First-principles data

1. In3ScN4 in Pm, #6, lattice fixed to that of In3AlN4: GFN1-xTB (tight binding) B0 27 GPa
2. WMo3S6Se2 in Pm, -1% uniaxial strain along [010]: r²SCAN+D3(BJ) calculated lowest direct band-gap energy E_dir 1.537 eV
3. MgZnO2 in Pm, #6, under biaxial strain of +0.5% in the (001) plane: GGA-PBE energy difference ΔE with respect to the unstrained lattice 0.450 meV/atom, average in-plane stress (tensile positive) 1.677 GPa
4. GeTiCSn in Pmm2, #25, lattice fixed to that of GePbCSn: GGA-PBEsol net magnetic moment μ 0.11 Bohr magnetons per atom
5. Sn3SiGe2 in Imm2, #44: LDA average volume per atom 26.7 Å³/atom
6. In3PSb2 in I-4m2, #119: PBE+D3(BJ) lowest q = 0 optical phonon frequency ν_opt (minus sign if imaginary) 33.44 cm⁻¹
7. PbZrO3 (lead zirconate) in Amm2, #38: GGA-PBE average volume per atom 14.9 Å³/atom; vs expt.: volume 14.36 Å³/atom (diffraction)
8. rocksalt lanthanum antimonide, under biaxial strain of +0.5% in the (001) plane: r²SCAN lowest q = 0 optical phonon frequency ν_opt (minus sign if imaginary) 112.5 cm⁻¹